Simulation summary

With SevenNet-0 (machine-learned potential), we obtain for AuCuHgSnTe4 (space group I-4, tetragonal) a formation energy of -0.19 eV per atom.
Calculations on Ni<sub>2</sub>PtFe<sub>2</sub>Mn (space group P2/m, No. 10) with r2SCAN meta-GGA (remark: doubtful: it includes the strain energy of another functional's geometry) yield a formation energy of -0.19 eV per atom.
Calculations on CrMoS4Cl (space group P4/nmm) with HSE06 hybrid DFT (remark: doubtful: it includes the strain energy of another functional's geometry) yield a formation energy of -0.45 eV per atom.
Calculations on Al<sub>4</sub>Zr<sub>5</sub> (space group P6<sub>3</sub>/mcm, No. 193) with r2SCAN meta-GGA yield a formation energy of -0.46 eV per atom. In the lab, Al4Zr5 (P63/mcm) shows a formation enthalpy of -468 kJ/mol (Knudsen effusion).
Calculations on YTiMoIr2 (space group I-4m2) with DFT (PBEsol) yield a formation energy of -0.54 eV per atom.
Calculations on Sc<sub>2</sub>KRbS<sub>4</sub> (space group P-6m2, No. 187) with DFT (PBEsol) yield a formation energy of -1.81 eV per atom.
Calculations on BiBeNa (space group P4/nmm, No. 129) with HSE06 hybrid DFT yield a formation energy of -0.06 eV per atom.
With MS1, we obtain for VCr2AlB4 (space group Pmmm) a formation energy of -0.46 eV per atom.
Calculations on mercurous fluoride (space group P6<sub>3</sub>mc, No. 186) with RPA@r²SCAN yield a formation energy of -0.82 eV per atom. When Hg2F2 (I4/mmm) is measured, the formation enthalpy is -485.34 kJ/mol, or -1.2576 eV/atom (298 K).
With MACE-MPA-0 (machine-learned potential), we obtain for Pt<sub>2</sub>Co<sub>3</sub>Fe<sub>3</sub> (space group P4mm, No. 99) a formation energy of -0.06 eV per atom.
With PET-OMat-S (machine-learned potential), we obtain for CuZn<sub>2</sub>Y<sub>2</sub> (space group C2/m, No. 12) a formation energy of -0.32 eV per atom.
With DFT (PBEsol), we obtain for GaMn<sub>2</sub>Nb (space group Fm-3m, No. 225) (spins ferromagnetic) a formation energy of -0.21 eV per atom.
With MACE-MPA-0 (machine-learned potential), we obtain for Ni<sub>2</sub>Co<sub>5</sub>Si<sub>2</sub>Ge<sub>2</sub> (space group P3m1, No. 156) a formation energy of -0.30 eV per atom.
Calculations on Ag3Cu (space group Pmmn) with MS-B86bl (remark: doubtful: it includes the strain energy of another functional's geometry) yield a formation energy of 0.08 eV per atom.
Calculations on BaAgLiSe2 (space group Cmme) with TM yield a formation energy of -1.15 eV per atom.
With rSCAN, we obtain for BiCu<sub>2</sub>TlCl<sub>6</sub> (space group R-3, No. 148) (remark: doubtful: it includes the strain energy of another functional's geometry) a formation energy of -0.91 eV per atom.
Calculations on Cd<sub>3</sub>PbS<sub>4</sub> (space group Cm, No. 8) with PET-OMAD-S+D3(BJ) (machine-learned potential) yield a formation energy of -0.56 eV per atom.
With mBEEF, we obtain for Cd<sub>7</sub>O<sub>3</sub>Te<sub>4</sub> (space group R3m, No. 160) (remark: doubtful: it includes the strain energy of another functional's geometry) a formation energy of -0.57 eV per atom.
Calculations on In<sub>4</sub>AgNi (space group P4/mmm, No. 123) with WC (remark: doubtful: it includes the strain energy of another functional's geometry) yield a formation energy of -0.04 eV per atom.
Calculations on SnCdLi<sub>2</sub> (space group F-43m, No. 216) with MS0 yield a formation energy of -0.39 eV per atom.
With HSE06 hybrid DFT, we obtain for RuCoFeGe (space group P3m1, No. 156) (P3m1 order with 67% unlike pairs) (remark: doubtful: it includes the strain energy of another functional's geometry) a formation energy of -0.41 eV per atom.
Calculations on AlZn<sub>4</sub>Pd<sub>5</sub> (space group P4/mmm, No. 123) with optB88-vdW (remark: doubtful: it includes the strain energy of another functional's geometry) yield a formation energy of -0.60 eV per atom.
With DFT-LDA, we obtain for InRh<sub>7</sub> (space group Fm-3m, No. 225) (remark: doubtful: it includes the strain energy of another functional's geometry) a formation energy of -0.06 eV per atom.
With BLYP, we obtain for La6MoO12 (space group R-3) (remark: doubtful: it includes the strain energy of another functional's geometry) a formation energy of -3.38 eV per atom.
Calculations on In<sub>2</sub>AlGa<sub>3</sub>Zn<sub>2</sub> (space group Immm, No. 71) with OFR2 yield a formation energy of 0.14 eV per atom.
With OFR2, we obtain for TiMn<sub>2</sub>NiO<sub>6</sub> (space group R3, No. 146) (remark: doubtful: it includes the strain energy of another functional's geometry) a formation energy of -2.07 eV per atom.
With optB88-vdW, we obtain for InBi<sub>2</sub>S<sub>4</sub>Cl (space group C2/m, No. 12) (remark: doubtful: it includes the strain energy of another functional's geometry) a formation energy of -0.72 eV per atom.
Calculations on Zn<sub>3</sub>HgTe<sub>4</sub> (space group I-42m, No. 121) with DFT (PBEsol) yield a formation energy of -0.33 eV per atom.
With LAK, we obtain for CrTiAs (space group P-62m, No. 189) a formation energy of -0.40 eV per atom.
With DFT (PBEsol), we obtain for Ir<sub>2</sub>PtCo<sub>2</sub>Mn<sub>3</sub> (space group Fmm2, No. 42) (remark: not the ground state) a formation energy of -0.09 eV per atom.
With r²SCAN+rVV10, we obtain for Cu<sub>3</sub>NiPd (space group C2/c, No. 15) a formation energy of 0.00 eV per atom.
With DFT (PBEsol), we obtain for sodium dihydrogen phosphate (space group Fdd2, No. 43) a formation energy of -1.90 eV per atom. As measured, NaH2PO4 (P21/c) has a formation enthalpy of -1538 kJ/mol (298 K).